{"formula": "CsTl₂F₇", "sg": "Cmmm", "xc": "DFT-r2SCAN", "volume [Å³/atom]": 17.4}
{"formula": "ScHf4In5", "sg": "P4/mmm", "xc": "DFT-r2SCAN", "volume [Å³/atom]": 21.5}
{"formula": "SmHS", "sg": "P6̄m2", "xc": "DFT-r2SCAN", "volume [Å³/atom]": 16.3}
{"formula": "Tl2HgCl2F2", "sg": "I4/mmm", "xc": "r2SCAN+rVV10", "volume [Å³/atom]": 23.5}
{"formula": "Ca₂FeIr₃Ge₄", "sg": "P4̄m2", "xc": "DFT-r2SCAN", "volume [Å³/atom]": 17.9}
{"formula": "Na7Co2O6", "sg": "Cc", "xc": "r2SCAN+U", "volume [Å³/atom]": 14.2, "experiment": "Na7Co2O6 (C2/c): volume = 14.47 Å³/atom (diffraction)"}
{"formula": "TiNbPdAl", "sg": "P4mm", "xc": "DFT-r2SCAN", "volume [Å³/atom]": 16.0}
{"formula": "Fe₂B₇", "sg": "Pbam", "xc": "DFT-r2SCAN", "volume [Å³/atom]": 7.2}
{"formula": "La₂Cu₃", "sg": "Cmcm", "xc": "DFT-r2SCAN", "volume [Å³/atom]": 22.4}
{"formula": "Rb₂PdI₂Cl₄", "sg": "I4/mmm", "xc": "r2SCAN+rVV10", "volume [Å³/atom]": 30.5}
{"formula": "CuAsSe", "sg": "Pnma", "xc": "DFT-r2SCAN", "volume [Å³/atom]": 21.4, "experiment": "CuAsSe (Pbcn): volume = 21.29 Å³/atom (diffraction)"}
{"formula": "TaAu₄Zn₅", "sg": "P4/mmm", "xc": "DFT-r2SCAN", "volume [Å³/atom]": 15.7}
{"formula": "ordered Na₁.₅Li₀.₅BeH₄", "sg": "P3̄m1", "xc": "DFT-r2SCAN", "volume [Å³/atom]": 9.7}
{"formula": "quadruple perovskite CaCu₃Mn₄O₁₂", "xc": "r2SCAN+U", "volume [Å³/atom]": 9.3, "experiment": "volume = 9.49 Å³/atom (diffraction)"}
{"formula": "ordered Na₀.₅Li₀.₅CdF₃", "sg": "R3", "xc": "DFT-r2SCAN", "volume [Å³/atom]": 13.0}
{"formula": "K2TiSb2Se6", "sg": "C2/m", "xc": "r2SCAN+rVV10", "volume [Å³/atom]": 28.8}